First-principles data

| Crystal | Space group | System | expt. | Theory | Remark | Result |
|---|---|---|---|---|---|---|
| Hf₆In₂N | Fm3̄m, no. 225 | - | - | GGA-PBEsol | - | mean density of states in a window of roughly ±0.4 eV centred on EF 0.797 states/eV per atom; Hill shear modulus 47.31 GPa; Young's modulus (Voigt–Reuss–Hill average) 127.4 GPa; single-crystal elastic constant C11 173.9 GPa; single-crystal elastic constant C12 120.5 GPa; single-crystal elastic constant C44 69.43 GPa |
| PdIn₃ | Cmcm, no. 63 | - | - | r2SCAN meta-GGA | - | formation energy from the elements -0.33 eV/atom |
| Pd6Al5 | Immm | (001) surface, 19.3 Å film | - | DFT-LDA | - | mean density of states in a window of roughly ±0.2 eV centred on EF 0.395 states/eV per atom |
| Tl₂ZrBr₆ | R3̄, no. 148 | two-dimensional crystal, N = 3 layers | - | r2SCAN+rVV10 | - | mean NN distance 2.780 angstrom; separation of the outermost nuclei along the surface normal 14.86 angstrom; avg. interlayer spacing 5.881 angstrom |
| LaPd4Sn6 | I-42m | - | - | r2SCAN meta-GGA | - | mean density of states in a window of roughly ±0.4 eV centred on EF 0.473 states/eV per atom |
| ZnO(112̄0) | R3m, no. 160 | 9.7 Å thick | ZnO (P63mc): electron affinity 4.38 eV ((11-20) face) | HSE06 hybrid DFT | - | CBM depth below vacuum 4.04 eV |
| YbAgO2 | R-3m | neutral H interstitial, 28-atom cell, from the pure elements | - | GGA-PBEsol | - | E_form -0.58 eV |
| TaMoS₃Te | P2/m, no. 10 | - | - | r2SCAN+rVV10 | - | formation energy from the elements -0.94 eV/atom |
| GaGeSb(101̄1) | R3̄m, no. 166 | 14.5 Å thick | - | r2SCAN meta-GGA | - | E_vac − EF 4.61 eV |
| CaPtP | P6̄m2, no. 187 | silver substitutional on platinum (Ag_Pt), 25% Ag-doped | - | r2SCAN meta-GGA | - | mean density of states in a window of roughly ±0.4 eV centred on EF 0.310 states/eV per atom |
| YNiF₅(110) | C2/c, no. 15 | 10.1 Å thick | - | LDA+U | not the ground state; doubtful: it includes the strain energy of another functional's geometry | surface formation energy 0.91 J m⁻² |
| SnPt₂SSe₅ | P3m1, no. 156 | neutral selenium vacancy defect (Vac_Se) (site 2 of 5), 36-atom cell, μi = μi(pure element) | - | DFT-LDA | doubtful: it includes the strain energy of another functional's geometry | E_form 2.22 eV |
| ordered PbS₀.₅Se₀.₅ | Pm, no. 6 | bromine substitutional on sulfur (Br_S) (site 2 of 3), 1/6 substitution | - | GGA-PBEsol | doubtful | substitution energy E_sub -0.14 eV |
| TiRh₇ | Fm3̄m, no. 225 | zirconium substitutional on titanium (Zr_Ti), 1/4 substitution | - | DFT-LDA | doubtful: it includes the strain energy of another functional's geometry | substitution energy E_sub -0.10 eV |
| La₂Ni₄GeSi₃ | P4̄m2, no. 115 | neutral silicon vacancy defect (Vac_Si) (5-fold site), supercell size: 30 atoms | - | r2SCAN meta-GGA | - | average outward movement of the atoms coordinating the defect site 0.317 angstrom; displacement d_max of the most displaced host atom 0.340 angstrom |
| Fe₅Pt₂Ni₅ | C2/m, no. 12 | - | - | r2SCAN meta-GGA | doubtful: it includes the strain energy of another functional's geometry | formation energy from the elements -0.14 eV/atom |